orthorhombic MoSi₆Ti₂(001) surface in C222, 6.5 Å thick
functional: DFT-LDA
theoretical E_gap: 0.00 eV

Co4SiGe in P21/m, (010) surface, 5.6 Å film
functional: DFT-LDA
vacuum work function: 4.87 eV

wurtzite SiGe in P63mc, (11-20) surface, 7.9 Å film, hydrogen-capped
functional: DFT (PBEsol)
IP: 4.77 eV

trigonal ordered Ga₀.₇₅Al₀.₂₅As(112̄0) surface in P3m1, 10.0 Å thick
functional: DFT-LDA
electron affinity (EA): 4.01 eV

Hg2Zn3S2Se3 in Cm, Ga substituting for Hg (next to 3 S and 1 Se), 1 in 6
functional: revPBE
remark: doubtful: the moment doesn't fit the electron count, so bands are partly filled on this k-mesh
net magnetic moment of the simulation cell (spin only): 0.546 μ_B
largest on-site spin moment: 0.033 μ_B

Hg2Zn3S4Se in Cm, neutral Zn-on-Hg antisite (next to 4 S), 30-atom cell
functional: HSE06@PBE
theoretical largest Eg near the Fermi energy: 1.603 eV
theoretical E_LUMO − E_HOMO: 1.603 eV

ZrTiGe2Si2 in C2
functional: r2SCAN meta-GGA
ΔEf: -0.45 eV atom⁻¹

zinc-blende Si₀.₅Sn₀.₅(110) surface, film thickness: 4.3 Å, termination: H
functional: DFT-LDA
electron affinity (EA): 2.92 eV

monoclinic ordered SnS₀.₅Se₀.₅ in P2₁/m, atomically thin sheet, number of layers: 1
functional: rev-vdW-DF2
remark: doubtful
cleavage energy: 0.48 J m-2

orthorhombic tridymite (O₂Si) in C222₁, (110) facet, 4.4 Å thick
functional: DFT (PBE)
⟨dNN⟩: 1.638 Å
distance between the top and bottom atomic planes of the slab: 2.289 Å
minimum nearest-neighbour distance: 1.617 Å

monoclinic PtS₃SeSn in Pm, Sn-site vanadium, on 1 of 4 sublattice sites
functional: SevenNet-l3i5+D3(BJ) (machine-learned potential)
substitutional energy: -0.95 eV

Hf₂S₆Ti, atomically thin sheet
functional: HSE06 hybrid DFT
theoretical E_gap: 1.27 eV

cubic AlMo₆Pt in Pm3̄, neutral antisite Pt on the Al sublattice, 32-atom supercell, referenced to the pure elements
functional: PET-OMat-S (machine-learned potential)
defect formation enthalpy ΔHf: 0.89 eV

orthorhombic CoNi₂Si₆(110) surface in Immm, 9.3 Å thick
functional: DFT (PBEsol)
⟨dNN⟩: 2.286 Å
distance between the top and bottom atomic planes of the slab: 7.519 Å
minimum nearest-neighbour distance: 2.262 Å

Sm-type Li, neutral vacancy (site 1 of 2), 48-atom supercell, referenced to the pure elements
functional: DFT (PBE)
remark: doubtful: it includes the strain energy of another functional's geometry
defect formation enthalpy ΔHf: 0.67 eV

monoclinic MoSTe in Pm
functional: r2SCAN+D3(BJ)
near-Fermi-level density of states (DOS, window half-width ≈ 0.4 eV): 0.318 states/eV per atom

D019 Ni₃Sn
functional: DFT (PBEsol)
mean atomic volume: 12.4 Å^3/atom
experimental value: volume = 12.89 Å³/atom (diffraction)

AlPt, (001) surface slab, roughly 10 angstroms thick
functional: DFT (PBE)
vacuum work function: 4.50 eV

triclinic ordered Si₀.₅Ge₁.₅N₂O in P1
functional: SevenNet-l3i5 (machine-learned potential)
Voigt–Reuss–Hill shear modulus: 62.29 GPa
Young's modulus E in the Hill approximation: 152.5 GPa
highest Γ-point phonon frequency of the simulation cell: 952.1 1/cm
E_mix (ref. Si₂N₂O and Ge₂N₂O, both Cmc21): 7.551 meV atom⁻¹
Poisson's ratio from the Hill-averaged bulk and shear moduli: 0.224
longitudinal wave velocity of the polycrystalline aggregate: 6.560 km/s

orthorhombic ClGaTe in Pnnm, neutral H interstitial defect, 24-atom supercell, referenced to the pure elements
functional: PET-MAD-S 1.6+D3(BJ) (machine-learned potential)
defect formation enthalpy ΔHf: 1.38 eV

monoclinic Fe₄Ni₃(110) surface in C2/m, 7.9 Å thick
functional: DFT (PBE)
near-Fermi-level density of states (DOS, window half-width ≈ 0.2 eV): 1.056 states/eV per atom
spin polarization near EF: -62.44 %
largest on-site spin moment: 2.740 μ_B

rhombohedral AgO₃Sb in R3̄c
functional: PBE0
theoretical E_gap: 1.27 eV
experimental value: AgO3Sb (phase not stated): band gap = 2.4 eV

orthorhombic BiIO₂Sr in Cmcm
functional: r2SCAN meta-GGA
ΔEf: -2.07 eV atom⁻¹

orthorhombic PdPtSi₂(010) surface in Pmc2₁, 12.0 Å thick
functional: PET-MAD-S 1.6 (machine-learned potential)
surface energy: 2.03 J m-2